## Ta₃SbO₁₀ [Pmm2, No. 25], +2.4% uniaxial strain along [001], other dimensions held
PET-OMAD-S (machine-learned potential) results
strain energy Es: 8.520 meV per atom
uniaxial stress (tension positive): 8.011 GPa

## Cs2TiCl6 [Fm-3m], at 2 GPa
HSE06 hybrid DFT results
calculated energy gap: 3.56 eV
lab value: Cs2TiCl6 (Fm-3m): optical gap 2.54 eV (film, optical absorption onset)

## Sn4S5Se3 [P3m1]
PBE+D3(BJ) results
mh* (harmonic average over directions): 0.583 m₀

## Mo₂Co₂Ni [I4/mmm, No. 139], +1.5% biaxial strain in the (110) plane
CHGNet 0.3.0 (machine-learned potential) results
V/N: 12.8 Å³/atom

## Y2C2IBr, sheet, +2% uniaxial strain along a shortest lattice vector
DFT (PBEsol) results
average DOS within approximately ±0.2 eV of the Fermi level: 0.299 states/eV per atom

## InGaAlP₃ [P3m1, No. 156]
PW91 results
me*: 0.10 m₀

## Mg2CrGaO5 [P63/mmc]
r2SCAN meta-GGA results
calculated gap between occupied and unoccupied bands at the sampled k-points (may overestimate the band gap, reported as 0 below 0.1 eV): 2.21 eV

## Bi7AsSe4 [P3m1], +4.5% shear strain between [1-100] and [0001]
GFN1-xTB (tight binding) results
strain energy Es: -5.479 meV per atom
shear stress: 0.110 GPa

## hexagonal Gd2O3 [P-3m1]
DFT (PBEsol) results
mh* (harmonic average over directions): 1.013 m₀
highest spin moment of any atom: 6.778 Bohr magnetons

## Li2TaNbO6 [R-3], at 2 GPa
DFT (PBE) results
volumetric strain: -1.358 %

## Hf3TiCN3 [P4mm], -1% biaxial strain in the (110) plane
MACE-MPA-0 (machine-learned potential) results
strain energy Es: 4.373 meV per atom
average in-plane normal stress (+ tensile, − compressive): -6.312 GPa

## SrBrI, sheet
GLLB-SC results
calculated minimum direct band gap: 7.940 eV

## ordered Cd₀.₄Hg₀.₄Zn₀.₂Se [Imm2, No. 44]
Stillinger-Weber (force field) results
bulk elastic modulus: 55 GPa

## ordered Mg₀.₅Cd₀.₅CuO₂ [Pm, No. 6]
DFT (PBEsol) results
remark: doubtful: the cell may not be fully relaxed
average DOS within approximately ±0.2 eV of the Fermi level: 0.644 states/eV per atom
spin polarization near the Fermi level: -11.13 %
highest spin moment of any atom: 0.472 Bohr magnetons

## SnGe [P63/mmc]
GFN1-xTB (tight binding) results
remark: doubtful: it relaxed to a cell whose proportions differ from the given one's by over 8%
elastic-constant Debye temperature TD: 257.9 K

## Al3NP2 [P3m1], +3% biaxial strain in the (0001) plane
DFT (PBE) results
lattice constant a: 3.744 angstrom
lattice parameter c: 8.887 angstrom
crystal density: 2.415 g/cm³
average nearest-neighbor distance: 2.169 angstrom
minimum first-shell coordination distance d_min of P: 2.329 angstrom
longest P–neighbour distance in the first coordination sphere: 2.369 angstrom